Computed values

Calculations on InSc2N3 [P3m1] with mBJ yield an electron band mass of 0.39 m_e. Calculations on Zr2CSi [No. 26] with DFT-r2SCAN yield an average volume per atom of 14.7 Å^3/atom. In the lab, RuSb2 (Pnnm) shows a = 5.951, b = 6.674, c = 3.179 Å (diffraction, on the paper's own axes). In the lab, unstrained RuSb2 (loellingite, Pnnm) shows a density of 9.18 g/cm³ (298 K). With DFT-PBE, we obtain for marcasite-type RuSb2 [Pnnm] (-2.4% biaxial strain in the (001) plane) an a-axis lattice constant of 5.874 angstrom, a cell length b of 6.581 angstrom, a unit-cell edge length c of 3.272 angstrom, a density of 9.047 g/cm³, an average nearest-neighbour interatomic distance of 2.592 angstrom and a shortest Ru–neighbor distance in the first coordination shell of 2.592 angstrom. With DFT-PBE, we obtain for Hg4Zn4S3Te5 [P3m1] (+3.6% uniaxial strain along [1-100], other dimensions held) a theoretical band gap Eg of 0.00 eV. Calculations on Al3P2As [P3m1] (+1.5% uniaxial strain along [1-100], other dimensions held) with PBE+D4 yield a theoretical band gap Eg of 1.57 eV. Calculations on L11 AgSbTe2 with SCAN yield a density of states within about 0.2 eV of the Fermi energy of 0.274 states/eV per atom and an average vF of 7.450 10⁵ m/s. In experiments on SiC (phase not stated), the band gap is 2.3 eV (298 K, one of two polymorphs). With DFT-r2SCAN, we obtain for SiC [Pmm2] a theoretical band gap Eg of 0.00 eV. Experiment gives LaAlO3 (Pm-3m) a volume of 11.08 Å³/atom (diffraction). Calculations on cubic LaAlO3 [Pm-3m] with RPBE+D3 yield an average volume per atom of 11.1 Å^3/atom. Calculations on CaHg5 [No. 191] with PET-OMAD-S (machine-learned potential) yield a formation energy from the elements of -0.20 eV atom⁻¹. As measured, unstrained Zn3In2S6 (P3m1) has a = 3.87, c = 18.9 Å (X-ray diffraction). As measured, unstrained Zn3In2S6 (hexagonal) has a density of 4.31 g/cm³ (calculated from lattice parameters). Calculations on Zn3In2S6 [P3m1] (+2.4% biaxial strain in the (0001) plane) with PBE+D3(BJ) yield an a-axis lattice constant of 3.956 angstrom, a unit-cell edge length c of 17.77 angstrom, a density of 4.262 g/cm³, an average nearest-neighbour interatomic distance of 2.395 angstrom, a shortest In–neighbor distance in the first coordination shell of 2.460 angstrom and a maximum first-shell bond length around indium of 2.691 angstrom. When unstrained InGaP2 (alloy, F-43m) is measured, the highest zone-centre phonon is 372 cm⁻¹ (infrared transmission). Calculations on CuPt-ordered InGaP2 (+2% biaxial strain in the (0001) plane) with GFN1-xTB (tight binding) (remark: without LO-TO splitting) yield a highest Γ-point phonon frequency of 334 1/cm. Calculations on PtNiCu3 [No. 160] (+3% biaxial strain in the (0001) plane, other dimensions held) with PET-OMat-S (machine-learned potential) yield a strain energy per atom of 26.46 meV/atom and a mean in-plane normal stress in the tension-positive convention of 10.24 GPa. Calculations on In3GaSb2As2 [No. 115] with PBE+D3 yield a lowest Γ-point phonon frequency excluding acoustic modes (imaginary reported as negative) of -99.85 1/cm. With SevenNet-l3i5 (machine-learned potential), we obtain for BaCdOSe [No. 6] (remark: without LO-TO splitting) a highest Γ-point phonon frequency of 425 1/cm. Calculations on ScZnAlO4 [No. 160] (+1% biaxial strain in the (0001) plane) with DFT-PBEsol yield an a-axis lattice constant of 3.250 angstrom, a unit-cell edge length c of 25.05 angstrom, a density of 4.375 g/cm³, an average nearest-neighbour interatomic distance of 1.928 angstrom, a shortest Zn–neighbor distance in the first coordination shell of 1.950 angstrom and a maximum first-shell bond length around zinc of 1.987 angstrom. With SevenNet-0 (machine-learned potential), we obtain for TiZr4N5 [No. 71] an average volume per atom of 11.8 Å^3/atom. With SevenNet-0 (machine-learned potential), we obtain for Mo4AlCP2 [No. 164] a bulk modulus B of 203 GPa. With PET-OMat-S (machine-learned potential), we obtain for Ge4Si [No. 166] a G_VRH of 46.55 GPa, a Young's modulus (Voigt–Reuss–Hill average) of 111.4 GPa, a C11 of 130.4 GPa, a C12 of 30.89 GPa, a C13 of 22.53 GPa and a C33 of 137.8 GPa. Calculations on CaPdF6 [No. 148] with WC yield a theoretical lowest direct bandgap of 2.198 eV. With HSE06@PBE, we obtain for Cs2HfS3 [No. 11] a theoretical band gap Eg of 2.55 eV. Calculations on ScBiTi2O6 [R3] with DFT-PBE yield a density of 6.235 g/cm³, an average nearest-neighbour interatomic distance of 2.059 angstrom, an a-axis lattice constant of 5.568 angstrom, a unit-cell edge length c of 13.26 angstrom and an avg. 1NN shell distance (Ti site) of 2.048 angstrom. Calculations on GaAlN2 [No. 156] (-2% biaxial strain in the (0001) plane) with revPBE+D3 yield a theoretical band gap Eg of 2.78 eV. Experiment gives Li3CuO3 (phase not stated) a band gap of 0.88 eV (298 K, n-type). With B3LYP, we obtain for Li3CuO3 [No. 136] (+1.5% biaxial strain in the (001) plane) a theoretical band gap Eg of 3.00 eV. With DFT-PBEsol, we obtain for GeSb2Se4 [R-3m] (remark: doubtful) a density of states within about 0.2 eV of the Fermi energy of 0.340 states/eV per atom.